DFT-LDA predicts that Ruddlesden-Popper dibarium stannate (-3.6% biaxial strain in the (001) plane, other dimensions held) has a calculated bandgap energy of 2.89 eV. WC predicts that ordered Hf0.5Ti0.5Si2 (space group #38) has a calculated bandgap energy of 0.00 eV. r2SCAN+D3(BJ) predicts that monoclinic molybdenum(IV) telluride (+1% uniaxial strain along [010]) has a calculated bandgap energy of 0.00 eV. Experimentally, MoTe2 (1T', P21/m) has an optical gap of 0.06 eV (monolayer, mechanically exfoliated, approximate, FTIR absorption). GLLB-SC predicts that TiZrN2O (space group #8) (at 20 GPa) has a calculated bandgap energy of 2.71 eV. GGA-PBEsol gives Zn5S2Se2Te (space group Imm2) a calculated bandgap energy of 0.85 eV. r²SCAN predicts that MoNb3O6 (space group #146) (+0.5% biaxial strain in the (0001) plane) has a calculated bandgap energy of 0.00 eV. GGA-PBEsol predicts that Al2GaBP4 (space group #8) has a calculated bandgap energy of 0.64 eV. GGA-PBEsol gives Sc4Al3N7 (space group R-3m) (-3% biaxial strain in the (0001) plane) a calculated bandgap energy of 0.36 eV. GGA-PBEsol gives MoTa2Si6 (space group #71) a calculated bandgap energy of 0.00 eV. HSE03 predicts that Hg4SSe2Te (space group P3m1) has a calculated bandgap energy of 0.00 eV. LAK gives NbSi2C3 (space group I-4m2) (-2% uniaxial strain along [001]) a calculated bandgap energy of 0.00 eV. r2SCAN+D3(BJ) gives moschelite (dimercury diiodide) (space group #139) (+0.75% uniaxial strain along [100]) a calculated bandgap energy of 1.74 eV. Experiment gives HgI (I4/mmm) a band gap of 2.37 eV (at 300 K, by optical absorption, on a single crystal).